CaLaFeTiO6 [F-43m] by MACE-MPA-0 (machine-learned potential) => average volume per atom 11.9 Å³/atom
NbCrAlC [P-6m2], +0.8% biaxial strain in the (11-20) plane by PET-OMAD-S (machine-learned potential) => average volume per atom 12.8 Å³/atom
ScInGa2O6 [R3] by WC => average volume per atom 11.0 Å³/atom
cesium hexaiodostannate(IV) [Fm-3m] by WC => average volume per atom 40.9 Å³/atom; vs experiment: volume = 43.67 Å³/atom (293 K, diffraction)
NaCsSe [P4/nmm] by PBEsol => average volume per atom 36.9 Å³/atom; vs experiment: volume = 33.56 Å³/atom (diffraction)
Zr3MoC4 [C2/m], +3% [001] uniaxial strain by PBE => average volume per atom 12.5 Å³/atom
VWGe2Si2 [Amm2] by PET-OMat-S (machine-learned potential) => average volume per atom 14.2 Å³/atom
InGaSeTe [P-6m2], at 2 GPa by PBE+D3(BJ) => average volume per atom 27.8 Å³/atom
BiSbSeTe2 [P2_1/m], (010) biaxial strain, ε = +0.8% by SevenNet-0+D3(BJ) (machine-learned potential) => average volume per atom 31.1 Å³/atom
WMo3 [P2/m] by PBEsol => average volume per atom 15.4 Å³/atom
3R-niobium disulphide [R3m] by r2SCAN+rVV10 => average volume per atom 19.6 Å³/atom
BVC2 [P3m1] by r²SCAN => average volume per atom 9.1 Å³/atom